Calculated properties

Crystal & Symmetry & System & Theory & Remark & Result & experiment \\
\hline
Co6Cu & C2/m & - & DFT-PBEsol & - & density of electronic states g(E) within roughly 0.4 eV on either side of the Fermi level 1.044 states/eV per atom; spin polarization ratio near the Fermi energy -63.43 %; highest spin moment of any atom 1.656 Bohr magnetons & - \\
Sr$_{5}$Ga$_{2}$Sb & Fmmm & neutral antisite antimony on the gallium sublattice, 32-atom cell, from the pure elements & DFT-PBEsol & - & energy of formation -1.77 eV & - \\
KNbO$_{3}$(11$\bar{2}$0) surface & R$\bar{3}$ & 10.9 Å film & DFT (r2SCAN) & - & E$_{vac}$ − E$_{VBM}$ 6.82 eV & - \\
TlSe-type In$_{0.5}$Ga$_{0.5}$Se & - & - & TM & doubtful: it includes the strain energy of another functional's geometry & E$_{f}$ -0.51 eV atom⁻¹ & - \\
NbOBr2 & P-1 & sheet, 1 layer & rev-vdW-DF2 & - & calculated bandgap 0.78 eV & - \\
La$_{12}$Pd$_{25}$PtZn$_{8}$ & Pm$\bar{3}$m & - & vdW-DF-cx & - & density of electronic states g(E) within roughly 0.4 eV on either side of the Fermi level 0.395 states/eV per atom & - \\
Ta$_{4}$Ti$_{3}$C$_{7}$ & R3m & hafnium atom occupying a titanium lattice site (site 2 of 3), 16.7% Hf & DFT-PBEsol & - & density of electronic states g(E) within roughly 0.4 eV on either side of the Fermi level 0.284 states/eV per atom & - \\
Ag$_{7}$Al$_{3}$ & P$\bar{1}$ & - & DFT (r2SCAN) & - & density of electronic states g(E) within roughly 0.4 eV on either side of the Fermi level 0.252 states/eV per atom & - \\
UO$_{2}$F$_{2}$ & - & freestanding sheet & hybrid DFT (HSE06) & - & CBM depth below vacuum 5.08 eV & - \\
Au$_{7}$Bi & Fm$\bar{3}$m & tin atom occupying a bismuth lattice site, 1 in 4 & DFT (r2SCAN) & doubtful & ΔE$_{sub}$ -0.69 eV & - \\
HfTiS4 & P21/m & neutral S interstitial, 36-atom cell, from the pure elements & PET-OMat-S+D3(BJ) (machine-learned potential) & - & energy of formation 0.93 eV & - \\
ZnSnO3 & Pnc2 & neutral O vacancy (site 2 of 4), 40-atom cell, from the pure elements & DFT-PBEsol & - & energy of formation 3.27 eV & - \\
TiCu$_{2}$Al & P2/m & neutral antisite titanium on the aluminum sublattice, 36-atom cell & DFT-PBEsol & - & density of electronic states g(E) within roughly 0.4 eV on either side of the Fermi level 0.829 states/eV per atom & - \\
Sr$_{2}$UAg$_{2}$S$_{5}$ & C2/m & - & DFT (r2SCAN) & doubtful: it includes the strain energy of another functional's geometry & E$_{f}$ -1.58 eV atom⁻¹ & - \\
Ti7Co6 & R-3m & - & DFT (r2SCAN) & - & a 4.910 Å; c lattice constant 24.60 Å; mass density 6.682 g/cc; average nearest-neighbor distance ⟨d$_{NN}$⟩ 2.476 Å; separation of the closest pair of atoms 2.395 Å & - \\
Ir$_{2}$ZnGa(110) surface & P4/mmm & 6.4 Å film & vdW-DF-C09 & - & density of electronic states g(E) within roughly 0.2 eV on either side of the Fermi level 0.688 states/eV per atom & - \\
BaSrPtGe & R3m & - & SevenNet-l3i5 (machine-learned potential) & without LO-TO splitting & maximum zone-center phonon frequency (no LO-TO splitting) 154 cm^-1 & - \\
L12 Fe3Ga & Pm-3m & Nb substituting for Ga, 1 in 8 & MS-PBEl & - & density of electronic states g(E) within roughly 0.4 eV on either side of the Fermi level 0.561 states/eV per atom; spin polarization ratio near the Fermi energy -46.18 %; net spin magnetisation per cell 54.8 Bohr magnetons; highest spin moment of any atom 2.384 Bohr magnetons & - \\
Mg5In & C2/m & Zn substituting for Mg (site 3 of 3), 1 in 45 & hybrid DFT (HSE06) & - & ΔE$_{sub}$ 0.09 eV & - \\
LaZn$_{2}$As$_{2}$(11$\bar{2}$0) surface & P$\bar{3}$m1 & 8.5 Å film & DFT-PBEsol & - & γ$_{surf}$ 0.84 J/m2 & - \\
Rb$_{2}$OsCl$_{4}$Br$_{2}$ & I4/mmm & - & SevenNet-l3i5 (machine-learned potential) & - & E$_{f}$ -1.15 eV atom⁻¹ & - \\
chalcopyrite ZnGeAs$_{2}$ & I$\bar{4}$2d & gold atom occupying a germanium lattice site, 1 in 8 & hybrid DFT (HSE06) & - & calculated widest DOS gap near the Fermi level E$_{F}$ 0.375 eV; calculated electronic gap between occupied and empty levels 0.000 eV & undoped ZnGeAs2 (I-42d): band gap = 1.15 eV \\
Ta$_{4}$Co$_{5}$Sb$_{5}$ & I$\bar{4}$ & nickel atom occupying a cobalt lattice site (7-fold site), 1 in 10 & hybrid DFT (HSE06) & - & calculated widest DOS gap near the Fermi level E$_{F}$ 1.320 eV; calculated electronic gap between occupied and empty levels 0.000 eV & - \\
ZrTi$_{3}$Fe$_{4}$H$_{4}$ & Fmm2 & - & hybrid DFT (HSE06) & doubtful: a missing or small moment may come from starting with too little spin, or none & E$_{f}$ 0.06 eV atom⁻¹ & - \\